Calculated properties

PBEsol predicts that Ga2OTeI2 [Pmm2, No. 25] (on the lattice of Cr2OTeI2) has a density of states N(E) averaged over approximately E_F ± 0.2 eV of 0.341 states/eV per atom.
r2SCAN gives ZrHfSi2 [P21/m, No. 11] (remark: doubtful: it includes the strain energy of another functional's geometry) a ΔE_f of -0.91 eV per atom.
PBEsol predicts that InAlP2 [P3m1, No. 156] (+2% uniaxial strain along [1-100]) has a length of lattice vector a of 4.063 Å, a lattice constant c of 19.60 Å, a ρ of 3.672 g/cm^3, an average nearest-neighbor distance of 2.430 Å, a minimum first-shell distance around In of 2.502 Å and a distance from indium to the furthest atom in its first coordination sphere of 2.548 Å.
MACE-MPA-0 (machine-learned potential) gives Li2NiFeO4 [I-4m2, No. 119] a lowest zone-center optical phonon frequency (negative if imaginary) of 119.9 1/cm.
LDA gives WMoSe4 [P-6m2, No. 187] (-3.6% biaxial strain in the (0001) plane) a volume per atom of 18.4 Å³/atom.
PBE predicts that Pd4SiGe3 [I4mm] (-2.4% uniaxial strain along [100], other dimensions held) has a density of states N(E) averaged over approximately E_F ± 0.2 eV of 0.264 states/eV per atom, an energy difference ΔE with respect to the unstrained lattice of 7.011 meV/atom and a uniaxial stress σ (positive in tension) of -6.109 GPa.
PBE predicts that alpha-WO3 [P4/ncc, No. 130] has a calculated E_gap of 1.01 eV. As measured, WO3 (phase not stated) has a band gap of 2.8 eV (orthorhombic).
PBEsol predicts that Hf3ZrO8 [Amm2] has a volume per atom of 10.9 Å³/atom.
PET-OMat-S (machine-learned potential) gives PbCdSeTe [R3m, No. 160] (+1.6% uniaxial strain along [0001], other dimensions held) (remark: without LO-TO splitting) a highest-frequency Γ mode without LO–TO splitting of 125 1/cm.
r2SCAN gives Ba2Sr2Sn3Si5 [Cm, No. 8] (-1% biaxial strain in the (001) plane) a density of states N(E) averaged over approximately E_F ± 0.4 eV of 0.164 states/eV per atom, an energy difference ΔE with respect to the unstrained lattice of 2.346 meV/atom and a mean in-plane stress σ_∥ (positive = tensile) of -1.273 GPa.
rev-vdW-DF2 gives W3N8 [Cmmm, No. 65] (+1% biaxial strain in the (100) plane) a volume per atom of 12.3 Å³/atom.
LDA predicts that GeSi3 [R3m, No. 160] (-1% biaxial strain in the (0001) plane) (remark: without LO-TO splitting) has a highest-frequency Γ mode without LO–TO splitting of 512 1/cm. Experiment gives Si0.75Ge0.25 (diamond-type random alloy, Fd-3m) a highest zone-centre phonon of 502 cm⁻¹ (film, 300 K, Raman scattering).